{"compound": "NaCuSe", "space_group": "No. 129", "method": "r²SCAN", "lattice parameter a [Å]": 4.049, "c-axis length [Å]": 6.811, "crystallographic density D_x [g/cm³]": 4.923, "average distance from each atom to its closest neighbor [Å]": 2.678, "shortest interatomic distance [Å]": 2.534, "lab value": "a = 4.1, c = 6.82 Å (diffraction)"}
{"compound": "GaAlS3", "space_group": "Cc", "method": "PBEsol", "θ_D^el [K]": 337.1}
{"compound": "BaSr", "space_group": "No. 65", "system": "(0 1 0)-oriented surface, slab thickness = 6.7 Å", "method": "PBE", "remark": "doubtful: it includes the strain energy of another functional's geometry", "surface energy per unit area [J/m²]": 0.34}
{"compound": "Hg4SeTe3", "space_group": "No. 25", "method": "PBEsol", "cell volume per atom [Å^3/atom]": 33.1}
{"compound": "TlAuP2", "space_group": "No. 160", "system": "neutral V_Au, 28-atom host supercell, chemical potentials taken from the elemental phases", "method": "optB88-vdW", "remark": "doubtful: it includes the strain energy of another functional's geometry", "ΔE_f [eV]": -0.90}
{"compound": "zinc-blende CdSe", "system": "(1 1 0)-oriented surface, slab thickness = 4.3 Å", "method": "PBEsol", "conduction band minimum below the vacuum level [eV]": 3.83, "lab value": "CdSe (P63mc): electron affinity 4.95 eV (approximate value)"}
{"compound": "CoPtAl2", "space_group": "Pmc21", "system": "(010) surface, 15.5 Å film", "method": "PBEsol", "surface energy per unit area [J/m²]": 2.17}
{"compound": "Cd2HgZn2S5", "space_group": "No. 160", "system": "(11-20)-oriented surface, slab thickness = 4.1 Å", "method": "MACE-MPA-0 (machine-learned potential)", "surface energy per unit area [J/m²]": 0.21}
{"compound": "Fe3NiO4", "space_group": "No. 221", "method": "SevenNet-l3i5 (machine-learned potential)", "cell volume per atom [Å^3/atom]": 10.4}
{"compound": "CdHgZn3S5", "space_group": "No. 160", "system": "(11-20)-oriented surface, slab thickness = 3.9 Å", "method": "PET-OMat-S (machine-learned potential)", "surface energy per unit area [J/m²]": 0.21}
{"compound": "Mo2S3Se", "space_group": "P3m1", "system": "neutral S-on-Mo antisite (next to 6 S), 24-atom cell, from the pure elements", "method": "LDA", "remark": "doubtful: it includes the strain energy of another functional's geometry", "ΔE_f [eV]": 6.17}
{"compound": "Ta2WS6", "space_group": "No. 8", "method": "LDA", "calculated band gap [eV]": 0.00}
{"compound": "HfTa3", "space_group": "Cmmm", "method": "PBEsol", "cell volume per atom [Å^3/atom]": 18.5}
{"compound": "Bi-I", "system": "(0001)-oriented surface, slab thickness = 3.9 Å", "method": "LDA", "remark": "doubtful: it includes the strain energy of another functional's geometry", "surface energy per unit area [J/m²]": 0.28, "lab value": "Bi (phase not stated): mean surface energy 0.55 J/m² (523 K, approximate value)"}
{"compound": "ZnCd3S2Se2", "space_group": "No. 42", "method": "PET-OMat-S (machine-learned potential)", "mixing energy relative to Cd2SSe and Zn2SSe in the P-4m2 structure [meV atom⁻¹]": 5.725}
{"compound": "Ba2HfTaO6", "space_group": "P4/mmm", "system": "P substituting for O (next to 1 Hf and 1 Ta), 1 in 18", "method": "LDA", "D(E) averaged from about 0.4 eV below to about 0.4 eV above E_F [states/eV per atom]": 0.160}